VAu4 (C2/m), -2.4% biaxial strain in the (001) plane; PET-OMat-S (machine-learned potential); strain energy 8.870 meV/atom; ⟨σ_∥⟩ (tension positive) -3.350 GPa
Al3Fe2 (I4/mmm); PBEsol; compression modulus 165 GPa
ZnSnBr6 (R-3); BLYP; Debye temperature from elastic constants 154.1 K
AlCsS2 (C2/c), under uniaxial strain of -2.25% in the [010] direction; GW (G₀W₀@HSE06); computed smallest valence-to-conduction band gap at the same k-point 5.712 eV
FeNi14Pt (Amm2); HISS; computed band gap E_g 0.00 eV
L12 Fe3Ga; revTPSS; DOS within ~0.2 eV of E_F 0.470 states/eV per atom; mean Fermi velocity ⟨v_F⟩ 2.902 10⁵ m/s; electron spin polarization in an energy window around E_F -31.95 %; largest single-site spin moment (m_max) 2.352 μ_B; vs experiment: Fe3Ga (Fm-3m): ordered moment 2.5 μB (for Fe)
AlCo2Ti (Fm-3m), in the TiPt2Al lattice; LDA; DOS within ~0.2 eV of E_F 0.525 states/eV per atom; mean Fermi velocity ⟨v_F⟩ 2.911 10⁵ m/s; electron spin polarization in an energy window around E_F 69.71 %; largest single-site spin moment (m_max) 0.657 μ_B
BiSb3As4S4 (Cm); r²SCAN+D3(BJ); density 5.590 g/cm3; average nearest-neighbour interatomic distance 2.506 angstrom; lattice parameter a 20.16 angstrom; lattice constant b 5.451 angstrom; c lattice constant 5.611 angstrom; lattice parameter β (conventional cell) 105.2 °
Cd2MgSSe2 (P-3m1); PBEsol; formation energy -0.74 eV atom⁻¹
half-Heusler GePtTi (F-43m), sheared by +3.6% between the [001] and [110] axes; MACE-MPA-0+D3(BJ) (machine-learned potential); strain energy 4.697 meV/atom; shear stress 2.406 GPa
ordered ScHf2.5Zr0.5N4 (I4/mmm), (110) biaxial strain, ε = -3%; MACE-MPA-0 (machine-learned potential); volume 11.1 Å³/atom
Pb2ZnF6 (I4/mmm), on the lattice of Ba2ZnF6; HSE06; average nearest-neighbour interatomic distance 2.266 angstrom; average nearest-neighbor distance at the 4-coordinate Pb site 2.543 angstrom
ordered Sn0.75Si0.75Ge0.5C (Cm); PBEsol; formation energy 0.52 eV atom⁻¹
Cs2LiAgBr2Cl2 (Pmm2); PBEsol; lattice parameter a 4.888 angstrom; lattice constant b 5.191 angstrom; c lattice constant 9.806 angstrom; density 4.080 g/cm3; average nearest-neighbour interatomic distance 2.770 angstrom
CrRh2S4 (Fd-3m); LDA (remark: doubtful: it includes the strain energy of another functional's geometry); formation energy -0.61 eV atom⁻¹
As2GeZn (P-4m2); rMGGAC; computed smallest valence-to-conduction band gap at the same k-point 0.601 eV; vs experiment: As2GeZn (chalcopyrite, I-42d): band gap 1.15 eV (300 K)